Calculated properties

r2SCAN predicts that NaIn₂ClBr₂ (I4/mmm, tetragonal) has a V/N of 33 Å3/atom.

HISS predicts that Cd3SeC3 (P-6m2) (remark: without LO-TO splitting) has a top zone-centre optical mode of 1543 1/cm.

WC gives CrPt (P4/mmm, tetragonal) (remark: not the ground state; doubtful) a net spin moment of 0.4 μB/atom.

HISS gives Hf4CB3 (P4/mmm) a calculated E_gap of 0.0 eV.

r2SCAN predicts that In2Al4P3Sb3 (P3m1) (-3% biaxial strain in the (11-20) plane, other dimensions held) has a mean nearest-neighbour distance of 2.449 Å, a smallest first-neighbour distance of aluminum of 2.316 Å and a distance from aluminum to the furthest atom in its first coordination sphere of 2.601 Å.

SevenNet-l3i5 (machine-learned potential) gives MoCu₂Al (P4/mmm, tetragonal) a B_0 of 145 GPa.

BLYP predicts that MgPbSn₂Te₄ (P2/m, monoclinic) has a calculated E_gap of 0.0 eV.

PBEsol predicts that PtNi2Si (I4/mcm) has an intrinsic resistivity at 300 K of 19 uOhm cm.

rev-vdW-DF2 gives AuPbBi (F4̄3m, cubic) (remark: without LO-TO splitting) a top zone-centre optical mode of 79 1/cm.

LDA gives HfNb₂N₃ (P6̄m2, hexagonal) a V/N of 11 Å3/atom.

vdW-DF2 predicts that Ti₄IrAg (P4/mmm, tetragonal) has a V/N of 17 Å3/atom.

PET-OMat-S (machine-learned potential) predicts that YCoGe (P4/nmm, tetragonal) has a V/N of 18 Å3/atom.

r2SCAN gives C11b Ti₂Pd a unit-cell edge length a of 3.104 Å, a c of 9.921 Å, a density of 7.026 g/cm3, a mean nearest-neighbour distance of 2.732 Å, a smallest first-neighbour distance of palladium of 2.732 Å and a distance from palladium to the furthest atom in its first coordination sphere of 2.732 Å. When it is measured, a = 3.09, c = 10.054 Å (X-ray powder diffraction).

r2SCAN predicts that MgZr2Rh (P4mm) (+1% uniaxial strain along [110]) has a softest optical mode frequency at q = 0 (negative if unstable) of 123.7 1/cm.

PBEsol gives La₂CN₂O₂ (P3̄m1, trigonal) (remark: doubtful) an average electron effective mass of 1.37 mₑ.

r2SCAN gives Cs₄Hg₂PAs (P6̄m2, hexagonal) a density of 5.441 g/cm3, a mean nearest-neighbour distance of 3.428 Å, a unit-cell edge length a of 5.474 Å, a c of 12.21 Å and an average of the 3 shortest interatomic distances from the Hg site of 3.161 Å.